Computed values

orthorhombic MgCd2ZnSe4 [Pmm2]; mBJ; calculated E_gap 2.46 eV
Nb2Te [P4/nmm]; r2SCAN+rVV10; calculated E_gap 0.00 eV
Fe5Ni [P4/mmm], +1.5% uniaxial strain along [001]; LDA (remark: not the ground state); calculated E_gap 0.00 eV
rhombohedral SrGaB2S6 [R-3]; HSE06; calculated E_gap 0.00 eV
monoclinic silicon [C2/m], uniaxial strain ∥ [100]: +2%, transverse dimensions constant; HSE06; calculated E_gap 0.92 eV [measured: unstrained Si (diamond cubic, Fd-3m): band gap = 1.17 eV (0 K, literature experimental gap versus temperature)]
Au2Ga2Te3Se [C2], -1.2% biaxial strain in the (001) plane; r2SCAN+D3(BJ); calculated E_gap 0.00 eV
BiVO4 [I41/a], on the lattice of InVO4; MS1; calculated E_gap 1.64 eV
rhombohedral ScAlPAs [R3m], ε_biax = +0.5% in the (11-20) plane; HSE06; calculated E_gap 1.52 eV
tetragonal BeZnGe2As4 [I-42m], lattice fixed to that of BeZnSn2As4; HSE06; calculated E_gap 0.18 eV
Ag2Ga2SSe3 [C2]; DD-r2SCANH; calculated E_gap 1.80 eV
beta-gallium(III) selenide, ε_biax = +3% in the (010) plane; PBEsol+D3; calculated E_gap 0.93 eV [measured: unstrained Ga2Se3 (β, Cc): band gap = 2.04 eV (77 K, indirect, electroabsorption)]
monoclinic Ni2Cl5F3 [Cm], lattice fixed to that of Pd2Cl5F3; HSE06 (remark: doubtful); calculated E_gap 1.30 eV